- LaCuZnGa2 [I-4m2], (100) surface, 8.5 Å film: HSE06 (remark: doubtful: it includes the strain energy of another functional's geometry) surface energy 1.3 J/m²
- Cu7Sn [Fm-3m]: r2SCAN-L (remark: doubtful) density of states within about 0.4 eV of the Fermi level 0.300 states/eV per atom
- Hf3PtS8, neutral S monovacancy (V_{S}) (site 1 of 4) in a sheet, 36-atom cell: PBEsol ionization energy 6.1 eV
- La3Au3Sb4 [I-43d, No. 220]: HSE06 calculated widest gap near the Fermi level 0.917 eV, calculated gap between filled and empty levels 0.917 eV; vs measured: band gap = 0.15 eV (polycrystal, optical reflectivity)
- (10-10)-oriented Ni2Cu7 surface [P-31m, No. 162], 15.0 Å film: r2SCAN+rVV10 calculated band gap 0.0 eV
- Hf4S5Te3 [Pm, No. 6], Se dopant on a Te site (Se_{Te}) (site 3 of 3), 1 in 6: HSE06+D3(BJ) substitution energy -0.8 eV
- Au12In3Bi [Amm2, No. 38]: r2SCAN lattice constant a 4.718 Å, lattice constant b 12.47 Å, lattice constant c 10.37 Å
- (100)-oriented LiCdPSe4 surface [I-4, No. 82], 15.4 Å film: PBEsol electron affinity 4.0 eV
- Hf6AuAs2 [P-62m], (10-10) surface, 19.3 Å film: SOGGA density of states within about 0.2 eV of the Fermi level 0.814 states/eV per atom
- Yb3InC [Pm-3m, No. 221], Mg dopant on an In site (Mg_{In}), 1 in 8: BEEF-vdW (remark: doubtful) density of states within about 0.4 eV of the Fermi level 1.270 states/eV per atom
- (100)-oriented Tl2ZnF4 surface [I4/mmm, No. 139], 4.1 Å film: HSE06 calculated band gap 5.6 eV
- Fe5Pd [P2/m]: r2SCAN+rVV10 density of states within about 0.4 eV of the Fermi level 0.603 states/eV per atom, spin polarisation near the Fermi level -59.00 %, largest spin moment on one atom 3.134 μB
- alpha-TiCl3, freestanding sheet, 2 layers: r2SCAN+rVV10 largest spin moment on one atom 0.906 μB
- (110)-oriented BaCa2Au2 surface [Cmc21, No. 36], 8.3 Å film: WC (remark: doubtful) density of states within about 0.2 eV of the Fermi level 0.807 states/eV per atom
- ScTl2BiS4 [P2/m, No. 10]: r2SCAN lattice constant a 6.911 Å, lattice constant b 3.947 Å, lattice constant c 7.768 Å
- (100)-oriented V5Pd surface [C2/m, No. 12], 8.9 Å film: HSE06 work function 4.0 eV